Calculated properties

We ran LDA on Li2PbHfSe4 (Pmm2) and found that its mean atomic volume is 22.3 A^3/atom.

We ran PBE on Nd3Mn3Sb4 (Fdd2) and found that its formation energy per atom is -0.44 eV atom⁻¹.

We ran PBEsol on BaZrO3 (P4mm) (in the BaTiO3 lattice) and found that its calculated minimum vertical band gap is 3.281 eV. Experimentally, unstrained BaZrO3 (cubic perovskite, Pm-3m) has a smallest direct gap of 4.89 eV (UV-visible transmittance).

We ran PBEsol on Y2PCl3 (P4/mmm) (-4.5% biaxial strain parallel to (100)) and found that its mean atomic volume is 23.9 A^3/atom.

We ran MS2 on a sheet of WReS4 (+2% uniaxial strain along the shortest lattice vector) and found that its WF is 4.12 eV.

When Ti2PdAg (Pmm2) is calculated with MACE-MPA-0 (machine-learned potential), the formation energy per atom is -0.21 eV atom⁻¹.

When ordered Mg0.75Zn0.25O (P4/mmm) is calculated with rigid-ion Morse (force field), the K0 is 173 GPa.

We ran PBE0@PBE on cotunnite-type SrH2 (Pnma) and found that its calculated band gap is 4.81 eV.

We ran CHGNet 0.3.0 (machine-learned potential) on SiO2 (Ima2) (under biaxial strain of +2% in the (001) plane, other dimensions fixed) and found that its E_strain is 5.314 meV atom⁻¹ and its mean in-plane normal stress in the tension-positive convention is 2.319 GPa.

When WSeS (P-3m1) is calculated with vdW-DF-C09, the calculated band gap is 0.83 eV. As measured, WSeS (P3m1) has an optical gap of 1.9 eV (film, 1 layer, 0 K, photoluminescence).

We ran rev-vdW-DF2 on tetragonal BaSnF4 (-2.4% biaxial strain parallel to (001)) and found that its calculated band gap is 3.51 eV.

We ran LDA on ordered Sn0.5Si0.5O2 (Cmmm) and found that its mean atomic volume is 9.7 A^3/atom.

When ScIn2AlN4 (C2/m) is calculated with r²SCAN, the electron effective mass m* is 0.21 m₀.

When TaWAl10 (P312) (+2.4% uniaxial strain along [11-20]) is calculated with PBE, the mean atomic volume is 16.1 A^3/atom.

We ran PBEsol on ordered Sc0.6Al0.4N (Immm) (+1% biaxial strain parallel to (001)) and found that its mean atomic volume is 10.3 A^3/atom.

When HfNb2Mo3N6 (P3m1) is calculated with PET-MAD-S 1.6 (machine-learned potential), the shear modulus (VRH average) is 185.0 GPa, the VRH-averaged elastic modulus E is 459.2 GPa, the elastic stiffness constant C11 is 457.4 GPa, the elastic stiffness constant C12 is 170.0 GPa, the elastic stiffness constant C13 is 205.4 GPa and the elastic stiffness constant C33 is 617.8 GPa.

When Cu2NiO4 (Imma) (-1.5% biaxial strain parallel to (001)) is calculated with MACE-MPA-0 (machine-learned potential) (remark: doubtful: it relaxed to a cell whose proportions differ from the given one's by over 8%), the E_strain is 1.866 meV atom⁻¹ and the mean in-plane normal stress in the tension-positive convention is -2.002 GPa.

We ran revPBE+D3 on MgCdZnO3 (P3m1) and found that its mean atomic volume is 13.7 A^3/atom.

When B3 AlAs (under uniaxial strain of -2% in the [111] direction) is calculated with PBE (remark: without LO-TO splitting), the ω_max(Γ) is 354 cm-1. Experimentally, unstrained AlAs (zinc blende, F-43m) has a highest zone-centre phonon of 363 cm⁻¹ (Raman).

When LiC12 (P6/mmm) (under uniaxial strain of +2.4% in the [1-100] direction) is calculated with vdW-DF-C09 (remark: doubtful: it includes the strain energy of another functional's geometry), the E_strain is -1.179 meV atom⁻¹.

We ran PBE0@PBE on RbBiO2 (R-3m) and found that its calculated band gap is 2.45 eV.

When Li4In3GaSe8 (R3m) (+0.5% biaxial strain parallel to (0001)) is calculated with PET-MAD-S 1.6+D3(BJ) (machine-learned potential), the mean atomic volume is 25.0 A^3/atom.

We ran LDA on ordered Sb2Se0.5S0.5 (P3m1) (remark: doubtful) and found that its D(E) averaged from about 0.4 eV below to about 0.4 eV above EF is 0.466 states/eV per atom.

When rock-salt CdO is calculated with rSCAN (remark: doubtful), the D(E) averaged from about 0.2 eV below to about 0.2 eV above EF is 0.016 states/eV per atom.